crystal, symmetry, case, functional, remark, result, experiment
PbTi2O6, "P-31m, trigonal", -, r2SCANh, -, enthalpy of formation -2.54 eV atom⁻¹, -
Li6VCl8, "Fm-3m, cubic", -, r2SCAN+U, -, net magnetization 0.00 μB per atom, -
Cs2HgMnCl6, "P4/mmm, tetragonal", -, r2SCAN meta-GGA, -, calculated VBM–CBM gap 0.57 eV, -
LiNiOsO4, Imma, -, r2SCAN+U, -, crystallographic density Dx 6.97 g/cc; energy relative to competing phases 59 meV atom⁻¹; electronic density of states at the Fermi level N(EF) 0.12 per eV per atom, -
KAgO2, "C2/m, monoclinic", -, r2SCAN+rVV10, -, net magnetization 0.00 μB per atom, -
InTaO3, "R-3, rhombohedral", -, r2SCAN+U, -, net magnetization 0.00 μB per atom, -
cubic ScB12, -, -, DFT (PBE), -, enthalpy of formation -0.21 eV atom⁻¹, -
UFeSi2, "Pbcm, orthorhombic", -, r2SCAN meta-GGA, -, maximum local magnetic moment 1.94 μB; magnetisation μ0M 0.00 T; magnitude of the spin polarisation P at the Fermi energy 0.0 %; energy of the lowest non-ferromagnetic order relative to the ferromagnetic state -15 meV per magnetic atom, -
BBi3N, "P2, monoclinic", spin polarization neglected, r2SCAN meta-GGA, -, enthalpy of formation -0.52 eV atom⁻¹, -
Cs2Pb2S3, "R-3m, rhombohedral", -, HSE06 hybrid DFT, -, calculated Eg (direct) 1.32 eV, -
Ti3NiB3, "Cmcm, orthorhombic", -, r2SCAN meta-GGA, -, enthalpy of formation -0.81 eV atom⁻¹, -
Mo3Ru3H4, "P3m1, trigonal", -, r2SCAN meta-GGA, -, net magnetization 0.00 μB per atom, -
Ba2UVO6, "Fm-3m, cubic", -, r2SCAN+U, -, cell volume per atom 14.7 A^3/atom, -
CsNbS2, "P63/mmc, hexagonal", -, HSE06+D3, -, calculated Eg (direct) 1.57 eV; crystallographic density Dx 5.72 g/cc; energy relative to competing phases 59 meV atom⁻¹, -
CrCoP, Pnma, -, r2SCAN meta-GGA, -, crystallographic density Dx 6.84 g/cc; energy relative to competing phases -125 meV atom⁻¹; cohesion energy 4.42 eV atom⁻¹, -
PrAu4Zn2, "I4/mmm, tetragonal", -, r2SCAN meta-GGA, -, enthalpy of formation -0.55 eV atom⁻¹, -
Ca2TiO4, Fd-3m, "(100) surface, another cut", r2SCAN meta-GGA, -, surface energy γ 0.94 J/m^2, -
CsCu2F7, "P4/mmm, tetragonal", -, r2SCAN meta-GGA, -, maximum local magnetic moment 1.08 μB; magnetisation μ0M 0.00 T; energy of the lowest non-ferromagnetic order relative to the ferromagnetic state -328 meV per magnetic atom, -
CsCrCl3, C2/c, -, r2SCAN+U fit to orders, -, Curie-Weiss temperature from energy mapping -155 K; MFA antiferromagnetic transition temperature T_N by energy-mapping analysis 149 K, -
K3BP2, "C2/c, monoclinic", -, r2SCAN meta-GGA, -, cell volume per atom 30.4 A^3/atom, volume = 29.20 Å³/atom (diffraction)
KFeO2, "Pna21, orthorhombic", "gap: own, wavelength: 589, thickness: 500", "r2SCAN+U with independent particles and r2SCAN+U's gap, where absorption reaches 1 per μm", -, photon energy at which the absorption coefficient reaches 1 μm⁻¹ 3.65 eV, -
Hg5Ge2Se8, "P-4, tetragonal", -, r2SCAN meta-GGA, -, cell volume per atom 32.2 A^3/atom, -
Nb3Fe, "Pm-3n, cubic", -, DFT (PBE), -, net magnetization 0.00 μB per atom, -
Ho(OH)2Cl, "P21/m, monoclinic", -, optB86b-vdW, 4f moments left out, net magnetization 0.00 μB per atom, -